YNbB4 in P6/mmm by r2SCAN, harmonic => lowest optical phonon at Γ (negative if imaginary) by r2SCAN 193 cm⁻¹, highest phonon at Γ without the LO shift by r2SCAN 755 cm⁻¹, lowest phonon among the waves that double the cell (negative if imaginary) by r2SCAN 125 cm⁻¹, most imaginary phonon (negative, or 0 if there is none) by r2SCAN 0 cm⁻¹, top of the phonon spectrum by r2SCAN 776 cm⁻¹, mean phonon frequency by r2SCAN 472 cm⁻¹
CaDy3WMn3B16 in Pm, #6, double counting: fixed, bands: r2scan, kelvin: 600 by r2SCAN+DMFT at 600 K with a fixed double counting, paramagnetic, with an assumed rate for phonons (remark: with mostly assumed scattering) => resistivity at 600 K by DMFT 269 μΩ cm
SiTeS in I2_12_12_1, #24, (112)-oriented surface by r2SCAN+rVV10 => surface energy 0.6 J/m2
kyawthuite (bismuth antimonate) by r2SCAN+rVV10 => magnetic moment 0.0 μB/atom
corundum-type Mg4Ta2O9 in P-3c1, #165 by r²SCAN => lattice thermal conductivity in its best direction at 300 K by the Boltzmann equation in r2SCAN 8.43 W/(m K)
SnGeB6 in Imma, #74 by HSE06 => formation energy 0.1 eV/atom
ZnIn2SnP4 in I-42m, temperature: 300 by r2SCAN+rVV10 => lattice thermal conductivity along c at 300 K by the Boltzmann equation in r2SCAN 39.70 W/(m K)
Te (tellurium) in Pm-3m, #221 by r2SCAN+rVV10 => calculated band gap 0.0 eV [experimental value: Te (trigonal, P3121): band gap 0.32 eV (quoted from earlier literature)]
Sn2BiSb4 in R-3m, #166 by r2SCAN, from the Fermi surface => mean plasma frequency 8.45 eV
Li2PtIn in F-43m, #216 by r2SCAN, from the optical spectrum => plasma energy of the free electrons 7.21 eV
RbAgCdTe2 in I-4m2, #119, (001)-oriented surface by r2SCAN+rVV10 (remark: may be polar) => surface energy 0.7 J/m2
V3MoN4 in P-6m2, #187 by isotropic Eliashberg theory in r2SCAN => superconducting temperature by isotropic Eliashberg theory in r2SCAN 0.0 K